Computed values

crystal, space group, functional, remark, atomic volume [A^3/atom], observed
AuAgBa4O4F2, #12, HSE06, -, 22.8, -
Mo4WCoNbTa2, #8, MACE-MPA-0 (machine-learned potential), -, 16.0, -
Li2BaSiSTe2Se, Cm, PBEsol, -, 26.2, -
intermetallic Pd8Ag5Au, #12, r2SCAN, -, 15.9, -
Rh2AgSi, P4/mmm, MACE-MPA-0 (machine-learned potential), -, 14.5, -
ordered Hg0.2Zn0.8Te, #44, r2SCAN, -, 29.8, -
Ni2YSiP, #107, PBEsol, -, 14.0, -
HfZr2In, P4/mmm, BEEF-vdW, -, 22.3, -
MnIn2TeO8, #65, r2SCAN, -, 11.7, -
NbW3Mo6, P21/m, PET-OMAD-S (machine-learned potential), -, 15.6, -
Y5SiSe5, C2/m, r2SCAN, -, 26.3, -
Cd3CaO2S2, #25, r2SCAN, -, 17.9, -
intermetallic IrCo5Al6, #65, r2SCAN, -, 11.7, -
TeO3, #167, SevenNet-l3i5 (machine-learned potential), -, 12.1, volume 11.35 Å³/atom (diffraction)
Cu2AgAsS4, #42, MACE-MPA-0 (machine-learned potential), -, 19.9, -
ordered Cd0.5Hg0.5Te, #8, Stillinger-Weber (force field), -, 33.8, -
intermetallic Ru5Ni3, #187, PBEsol, -, 12.4, -
intermetallic La2Rh2Au, #10, r2SCAN, -, 23.2, -
intermetallic SrPtIn, #62, PBEsol, -, 23.7, -
Sr4PdAu3Zn4, Pm, r2SCAN, -, 23.3, -
intermetallic Ba3Sc2Bi4, #12, r2SCAN, -, 39.7, -
LaIrSb, P-62m, PBEsol, -, 22.4, -
ruthenium indium oxide RuInO4, #13, HSE06, not the ground state, 11.6, -
UB2O6, #15, rVV10, -, 12.9, volume 12.85 Å³/atom (diffraction)